LaInO3 (R-3c) | PBEsol | formation energy -2.57 eV per atom
AlIn2P3 (Imm2, no. 44) | PBEsol | formation energy -0.33 eV per atom
Ga3AlTe2Se2 (Cm, no. 8) | PBE+D4 (remark: doubtful: it includes the strain energy of another functional's geometry) | formation energy -0.41 eV per atom
Sn2GeSiO8 (Cmm2) | SCAN (remark: doubtful: it includes the strain energy of another functional's geometry) | formation energy -2.09 eV per atom
Cu2La (P6/mmm, no. 191) | PBEsol | formation energy -0.17 eV per atom
CaAg (Cmcm) | PBEsol | formation energy -0.31 eV per atom; vs observed: formation enthalpy -56 kJ/mol (alpha-TlI type, solution calorimetry)
Al2Sc3N5 (Immm, no. 71) | PET-OMat-S+D3(BJ) (machine-learned potential) | formation energy -1.77 eV per atom
ZnCd3S3Se (Cm) | PBEsol | formation energy -0.63 eV per atom
AlSc3N4 (C2/m, no. 12) | PET-MAD-S 1.6 (machine-learned potential) | formation energy -1.97 eV per atom
wurtzite GaP (P63mc) | WC (remark: doubtful: it includes the strain energy of another functional's geometry) | formation energy -0.38 eV per atom; vs observed: GaP (zincblende, F-43m): formation enthalpy -100.4 kJ/mol (298.15 K)
NiCo2Si6 (Immm, no. 71) | PBEsol (remark: doubtful: it includes the strain energy of another functional's geometry) | formation energy -0.55 eV per atom
berndtite (SnS2) (P-3m1, no. 164), ultrathin sheet, 1-layer-thick film | LDA (remark: doubtful: it includes the strain energy of another functional's geometry) | formation energy -0.48 eV per atom